Calculated properties

Ni (nickel) (space group No. 225), double counting: fixed, kelvin: 600, wavelength: 633 by r2SCAN+DMFT at 600 K with a fixed double counting -> paramagnet's gap in DMFT's optics 0.0 eV, reflectance at 633 nm by DMFT 67 %, absorption coefficient at 633 nm by DMFT 77.3 per μm, weight of the conductivity under 0.5 eV by DMFT, as a share of the bands' 70 %, solar absorptance of a metal's flat surface by DMFT 31 %, daylight transmittance of a metal's 10 nm film by DMFT 29 %; vs observed: Ni (Fm-3m): band gap 0 eV (a metal, no gap)
Mg₃MoN₄ (space group No. 31), start: r²SCAN by GW (G₀W₀@r2SCAN) -> calculated band gap 4.8 eV
CoNi₇Si₈ (space group No. 2), single tin impurity atom by r²SCAN -> heat of solution of Sn on Si's site 1.08 eV, heat of solution of Sn on Si's site at saturation 1.08 eV, change of volume by one atom of Sn on Si's site 9.2 Å³
V₅B₆ (space group No. 65) by GGA-PBEsol -> calculated band gap 0.0 eV
Ag2GaAlSe4 (space group I-4) by HSEsol -> net moment 0.0 μB/atom
SiB₆ (silicon hexaboride) (space group No. 166) by r²SCAN -> density 2.38 g/cm³, energy above competing phases 70 meV/atom, cohesive energy 5.90 eV/atom, states at Fermi level 0.21 per eV per atom; vs observed: SiB6 (orthorhombic, Pnnm): density 2.47 g/cm³
SrMg₅ (space group No. 191) by RPBE -> adsorption energy of H by RPBE -0.22 eV
CdZn7Se8 (space group F-43m) by r2SCAN+rVV10 -> bulk modulus 66 GPa
HfZr2O (space group Pnna) by r²SCAN -> volume 18 Å³/atom
NbTe₅ (space group No. 63) by r2SCAN+rVV10 -> largest atomic moment 0.46 μB, magnetisation 0.00 T, size of the spin polarisation at Fermi level 0.00 %, lead of parallel spins over the best other order -8 meV per magnetic atom
Hf₂Sn (space group No. 62), (2 1 0) slab by r²SCAN (remark: on (210), with the saddle 0.63 eV below the gas) -> barrier to splitting gaseous H2O in r2SCAN 0.00 eV
K₂Si₄O₉ (potassium tetrasilicate) (space group No. 2) by DD-RSH-CAM -> calculated excess of the least direct gap over the band gap by DD-RSH-CAM 0.09 eV
BaC2O2N2 (space group R-3c), gap: HSE06, wavelength: 589, thickness: 500 by an independent-particle absorption spectrum (r2SCAN+rVV10, shifted to HSE06's gap) -> calculated height of the onset of absorption above the band gap 0.04 eV, refractive index at 589 nm 1.82, birefringence at 589 nm 0.313
Gd₃CuO₆ (space group No. 2) by r2SCAN+rVV10 -> energy of formation -3.0 eV/atom
BaPd₂BiSb (space group No. 11) by r2SCAN+rVV10 -> volume 25 Å³/atom
YIn(BO₃)₂ (space group No. 148), (011̄2) slab, atoms: as cut by r²SCAN -> semilocal ionisation energy 11.88 eV, semilocal electron affinity 7.19 eV
zincblende indium arsenide (space group No. 216), (1 1 0) slab by r²SCAN -> ionization energy 5.1 eV; vs observed: ionisation energy 5.37 eV (single crystal, (110) face, 1x1 surface)
ThMn4Al8 (space group I4/mmm) by r²SCAN -> mean energy of a set of vacancies 1.64 eV
Fe₃Co₄ (space group No. 139) by r²SCAN -> energy of the cheapest swap of two unlike atoms 0.43 eV
TlBi₂O₆ (space group No. 162) by r²SCAN -> shear modulus 39 GPa, Young's modulus 105 GPa
ordered ZnTe₀.₂S₀.₈ (space group No. 160) by r2SCAN+rVV10 -> shear modulus 33 GPa, Young's modulus 85 GPa
Sc₄Te₄Se (space group No. 12), (1 0 1) slab by r²SCAN -> work function 3.9 eV
V6MnGa (space group R-3m), (10-17) surface by r²SCAN -> surface energy 2.3 J/m2
rhombohedral bismuth(III) selenide, (0001) slab by HSE06, as a correction to r2SCAN+rVV10 -> ionisation energy by HSE06 at the most stable face 5.88 eV, electron affinity by HSE06 5.06 eV